## Zn3STe2 (space group Imm2)
GW (G0W0 from r2SCAN) results
computed band gap: 2.17 eV

## ordered Cs0.5Rb0.5Ga0.5In0.5O2 (space group P2/m)
r2SCAN+D3(BJ) results
computed band gap: 2.83 eV

## RbMgTlF4 (space group I4mm)
DFT-LDA results
computed band gap: 3.93 eV

## barium zinc oxide (BaZnO2) (space group R-3m), at 1 GPa
revPBE0 results
computed band gap: 4.70 eV

## Al4As3Sb (space group R3m), on the lattice of Ga4As3Sb
B3LYP results
computed band gap: 1.93 eV

## Ca2Sc2O5 (space group P4/mmm)
SCAN+rVV10 results
computed band gap: 2.70 eV

## BaAu2BP (space group I4mm)
HSE results
computed band gap: 0.00 eV

## Sc2Ru2Al (space group Immm), (001) biaxial strain, ε = +1.6%
HSE results
computed band gap: 0.00 eV

## Nb2WTiSi4 (space group Pmm2)
HSE results
computed band gap: 0.00 eV

## Ca2Y2AgAuTe6 (space group Amm2), +1% biaxial strain in the (001) plane
r²SCAN results
computed band gap: 1.05 eV

## rock-salt CaO (space group Fm-3m)
mTASK results
computed band gap: 5.79 eV
experiment: band gap 7.0 eV (NaCl type, approximate value)

## ordered Mg0.25Cd0.75Se (space group P-43m)
r2SCAN+D3(BJ)-ATM results
computed band gap: 1.61 eV

## ordered ZnMo0.5W0.5S4 (space group P2)
HSE results
computed band gap: 0.00 eV

## magnesium telluride (MgTe) (space group R3m)
HSE results
computed band gap: 3.28 eV
experiment: MgTe (phase not stated): band gap 3.5 eV (approximate value)

## WV2B6 (space group P6/mmm)
GGA-PBEsol results
computed band gap: 0.00 eV

## ordered AlP0.25As0.25Sb0.5 (space group P-4m2)
r2SCAN0 results
computed band gap: 2.15 eV

## V2MoSi (space group P4_2/mmc)
GGA-PBEsol results
computed band gap: 0.00 eV

## CsRb2Au3P2 (space group R-3m)
HSE results
computed band gap: 1.80 eV

## CsK2InCl6 (space group R3), (0001) biaxial strain, ε = -2%
B3PW91 results
computed band gap: 5.46 eV

## ordered ScClI1.5Br0.5 (space group P1)
HSE06+D3 results
computed band gap: 3.44 eV

## CaNi2As2 (space group I4/mmm)
HSE results
computed band gap: 0.00 eV
experiment: band gap 0 eV (a metal, no gap)

## Rh3Sb (space group I4/mmm)
MS-PBEl results
computed band gap: 0.00 eV

## NaBi2 (space group Fd-3m)
MS2 results
computed band gap: 0.00 eV

## Hf3ZrCN3 (space group Pm-3m), biaxially strained by +1.6% in the (110) plane, cell otherwise fixed
DFT-LDA results
computed band gap: 0.00 eV

## CNH6F (space group R3m)
r2SCAN+D3(BJ) results
computed band gap: 6.74 eV

## In3GaN2As2 (space group P3m1)
HSE results
computed band gap: 0.00 eV

## PtSSe (space group P3m1)
BEEF-vdW results
remark: doubtful: it relaxed to a cell whose proportions differ from the given one's by over 8%
computed band gap: 0.79 eV

## ordered Mg0.5Cd0.5SiP2 (space group I-4)
HSE results
computed band gap: 2.15 eV

## PbCdSSe (space group P6_3mc), constrained to the HgCdSSe lattice
BEEF-vdW results
computed band gap: 0.66 eV

## hafnium(IV) sulfide (HfS2) (space group R-3m), ε_[0001] = +0.5%, uniaxial
GW (G0W0 from r2SCAN) results
remark: doubtful: the step to a band edge, which was taken from another method's bands, may not hold here
computed band gap: 2.19 eV
experiment: unstrained HfS2 (C6): band gap 1.96 eV (indirect)

## BaRhCoSb2 (space group I-4m2)
r2SCAN+rVV10 results
computed band gap: 0.00 eV

## Cu2HgGeS2Te2 (space group C2), biaxially strained by +2% in the (010) plane, cell otherwise fixed
HISS results
computed band gap: 1.11 eV